Simulation summary

V₂W₂STe₇ (P3m1, No. 156), biaxial ε∥ = +2%, (0001) plane by r2SCAN+rVV10 => volume per atom 25.6 Å3/atom
CdTiGa₂ intermetallic (P4/mmm, No. 123) by r²SCAN => Debye temperature (elastic) 346.9 K
In3AlN2As2 (Pm) by GGA-PBEsol => volume per atom 22.1 Å3/atom
CaMgGa₂Al intermetallic (I4̄m2, No. 119) by GGA-PBEsol (remark: without LO-TO splitting) => highest optical phonon frequency at Γ 291 cm⁻¹
PbMg2Cl6 (P-31m) by r²SCAN => calculated band-gap energy 4.71 eV
FeBaSeO₆ (P312, No. 149) by mBEEF => formation energy -1.70 eV per atom
NaIn2Br3 (Immm), Imm2 order by HSE => ρ_calc 4.006 g/cm^3, average nearest-neighbor distance 3.123 Å
CsCl-type RuNb by DFT-LDA => volume per atom 15.1 Å3/atom [experiment: volume = 16.14 Å³/atom (diffraction)]
NbV2S2Se4 (P3m1), spins ferromagnetic by DFT-LDA (remark: doubtful: it includes the strain energy of another functional's geometry) => formation energy -0.95 eV per atom
scandium copper germanide Sc₂CuGe₃ (P6̄m2, No. 187) by DFT-LDA => calculated band-gap energy 0.00 eV
Pt₂RhAl₃ intermetallic (P4/mmm, No. 123) by BEEF-vdW => formation energy -0.96 eV per atom
MoWS₃Se, two-dimensional crystal by HSE => calculated direct band gap 2.150 eV, mh* (harmonic average over directions) 0.438 mₑ
akimotoite (MgSiO3) (R-3), -3% uniaxial strain along [1-100] by GGA-PBEsol => ΔE vs. the undeformed cell 9.728 meV per atom, uniaxial tensile stress (negative in compression) -11.55 GPa
Ta2Mo5 (C2/m) by r2SCAN+SOC => density of states within about 0.2 eV of the Fermi energy 0.466 states/eV per atom
CmSe2 (P4/nmm) by r²SCAN => density of states within about 0.2 eV of the Fermi energy 0.152 states/eV per atom, spin polarisation of the electronic states near the Fermi level 3.59 %, maximum site-projected spin moment 6.543 Bohr magnetons
H₆FeO₃F₃ (R3m, No. 160) by HSE (remark: not the ground state; doubtful: the result may have an error that comes from the set-up or the analysis) => strong-absorption edge at α = 10 × 10⁴ cm⁻¹ 5.829 eV, reflectance R at λ = 589 nm 3.742 %, n(589 nm) 1.480, n(193 nm) 1.541, extinction coefficient at 193 nm 0.459
Sn₃TiSSe₇ (Pm, No. 6) by HSE06+D3(BJ) (remark: doubtful: it includes the strain energy of another functional's geometry) => formation energy -0.62 eV per atom
C₄H₁₂Br₆O₄Ta₂ (P1̄, No. 2), at 1.5 GPa by r2SCAN+D3(BJ)-ATM+SOC => volume per atom 13.5 Å3/atom [experiment: C4H12Br6O4Ta2 (P-1) at ambient pressure: volume = 14.38 Å³/atom (100 K, diffraction)]
TlBa₂SbO₆ (Fm3̄m, No. 225), biaxial ε∥ = -1.5%, (001) plane by HSE => ρ_calc 7.947 g/cm^3, average nearest-neighbor distance 2.184 Å, shortest Tl–neighbor distance in the first coordination shell 2.170 Å, longest Tl bond length in the first coordination shell 2.268 Å, out-of-plane strain normal to (001) 1.261 %
scandium bismuth sulfide ScBiS (P4/nmm, No. 129) by LAK => formation energy -0.90 eV per atom
titanium telluride Ti₃Te₄ (C2/m, No. 12), at 4.5 GPa by GGA-PBEsol (remark: doubtful: the average over energy may be far from the value at the Fermi level itself, and can even change the other way) => density of states within about 0.2 eV of the Fermi energy 0.705 states/eV per atom
Nb₈V intermetallic (I4/mmm, No. 139) by GFN1-xTB (tight binding) (remark: without LO-TO splitting) => highest optical phonon frequency at Γ 220 cm⁻¹
LiNaB₂C₂ (P6̄m2, No. 187), uniaxial [0001] strain of +3%, laterally clamped by MS2 => mh* (harmonic average over directions) 0.626 mₑ
tantalum oxide Ta₂O₅ (C2/m, No. 12), +1.6% [001] uniaxial strain by G0W0+BSE => EB of the lowest-lying direct exciton 0.765 eV, optical gap (lowest bright exciton) 4.982 eV, real part of the complex refractive index at 589 nm with excitonic effects 1.945 [experiment: unstrained Ta2O5 (phase not stated): refractive index = 2.24 (single crystal, at 514.5 nm)]
TaI₃Br (C2/m, No. 12) by GW (G0W0 from HSE06) => calculated band-gap energy 1.59 eV
VFeNi₄ intermetallic (Cmmm, No. 65) by DFT-LDA (remark: doubtful: it includes the strain energy of another functional's geometry) => formation energy -0.17 eV per atom
ZnPb₄SeTe₄ (I4/mmm, No. 139) by WC => formation energy -0.31 eV per atom
TiW₂SiC₄ (P3m1, No. 156) by OFR2 => density of states within about 0.2 eV of the Fermi energy 0.468 states/eV per atom
Ta4Se3S5 (R3m) by rSCAN => density of states within about 0.4 eV of the Fermi energy 0.450 states/eV per atom
ReSTe (F4̄3m, No. 216), biaxial ε∥ = +2%, (111) plane by HSE => calculated direct band gap 0.866 eV
ScBiH2ClI3 (P3m1) by rVV10 => mh* (harmonic average over directions) 0.218 mₑ
Ta₃TiC₂Pb₂ (P3m1, No. 156) by HSE => density of states within about 0.2 eV of the Fermi energy 0.334 states/eV per atom, Voigt–Reuss–Hill shear modulus 86.35 GPa, E_VRH 219.2 GPa, single-crystal elastic constant C11 285.4 GPa, single-crystal elastic constant C12 106.1 GPa, single-crystal elastic constant C13 97.35 GPa